First-principles data

Crystal & Symmetry & System & Functional & Calculated bandgap energy [eV] & expt. \\
\hline
chalcopyrite copper indium diselenide & - & - & HSEsol & 0.67 & band gap 1.04 eV (chalcopyrite, single crystal, 300 K, spectroscopic ellipsometry) \\
delta-gallium(II) selenide & - & two-dimensional (2D) nanosheet, 3 monolayers & r2SCAN+D3(BJ) & 1.70 & GaSe (P63mc): band gap 3.5 eV (film, 1 layer, 77 K, scanning tunnelling spectroscopy) \\
chalcopyrite InGaP2 & I-42d & (110) surface, 6.0 Å film & HSE06@PBE & 1.17 & bulk Ga0.5In0.5P (alloy, F-43m): band gap 1.92 eV (298 K, totally disordered alloy, near 1:1 Ga:In) \\
rhombohedral bismuth triselenide & - & two-dimensional (2D) nanosheet, 2 monolayers & r2SCAN+D3(BJ) & 0.73 & Bi2Se3 (tetradymite-type layered, R-3m): optical gap 0.52 eV (few layers, film, 6 layers, optical absorption) \\